According to MACE-MPA-0 (machine-learned potential), orthorhombic Br2 Cl3 Rb5 (Immm) ((001)-plane biaxial strain: +0.5%) has a volume of 39.4 Å³/atom. At the r2SCAN+D3(BJ) level, Bi2S3 (R-3m) (-0.75% biaxial strain in the (0001) plane) shows a volume of 25.9 Å³/atom. Experimentally, unstrained Bi2S3 (Pnma) has a volume of 24.91 Å³/atom (diffraction). According to PET-MAD-S 1.6+D3(BJ) (machine-learned potential), AgPO3 (Fd-3m) has a volume of 9.6 Å³/atom. Experiment gives AgPO3 (P21/c) a volume of 13.24 Å³/atom (293 K, diffraction). According to PET-OMAD-S+D3(BJ) (machine-learned potential), orthorhombic silicon(IV) oxide (SiO2) (Ima2) has a volume of 17.6 Å³/atom. When SiO2 (P3221) is measured, the volume is 12.56 Å³/atom (diffraction). At the RPBE level, orthorhombic As1 B2 In1 Sb2 (Imm2) shows a volume of 22.4 Å³/atom. At the PET-OMat-S+D3(BJ) (machine-learned potential) level, RbCaBr2I (Pmma) (-1.2% uniaxial strain along [001]) shows a volume of 38.8 Å³/atom. At the LDA level, orthorhombic Mo3 Nb1 S8 (Pmm2) shows a volume of 17.2 Å³/atom. According to PBEsol, orthorhombic Hf1 O9 Pb3 Zr2 (Cmmm) has a volume of 14.1 Å³/atom. At the LDA level, NaLaTe2 (R-3m) shows a volume of 32.6 Å³/atom. According to PET-OMAD-S (machine-learned potential), rhombohedral lanthanum yttriate (LaYO3) (R-3c) (P = 2 GPa) has a volume of 15.2 Å³/atom. According to revPBE+D3, trigonal elemental sulfur (S) (P3_221) (P = 4.5 GPa) has a volume of 19.3 Å³/atom. In the lab, S (Fddd) at ambient pressure shows a volume of 25.78 Å³/atom (diffraction). According to AM05, fcc elemental tantalum has a volume of 18.2 Å³/atom. Measurements on Ta (P-421m) find a volume of 18.34 Å³/atom (diffraction).